Computed values

| crystal | space group | case | experiment | theory | remark | E_form [eV per atom] |
|---|---|---|---|---|---|---|
| In2SeS | Cm | sheet, 1 layer | - | MACE-MPA-0+D3(BJ) (machine-learned potential) | - | -0.5 |
| N4 Sc1 Ti3 | R3̄m, #166 | - | - | PBE | - | -1.8 |
| fluorite-type platinum dialuminide | - | - | formation enthalpy -252 kJ/mol (quoted from the de Boer and Pretorius compilations) | PBEsol+SOC | doubtful: it includes the strain energy of another functional's geometry | -0.9 |
| AlGaH6 | Imma | - | - | AM05 | - | 0.1 |
| Cd1 In2 | C2/m, #12 | - | - | PET-OMAD-S (machine-learned potential) | doubtful: it relaxed to a cell whose proportions differ from the given one's by over 8% | 0.0 |
| ordered Mg₀.₂₅Zn₀.₇₅O | Cmc2₁, #36 | - | - | r2SCAN+rVV10 | doubtful: it includes the strain energy of another functional's geometry | -2.0 |
| I1 Mn1 Sb1 Se2 | C2/m, #12 | - | - | PBE | doubtful: it includes the strain energy of another functional's geometry | -0.4 |
| Y2GaSc9N12 | C2/m | - | - | MACE-MPA-0+D3(BJ) (machine-learned potential) | - | -1.9 |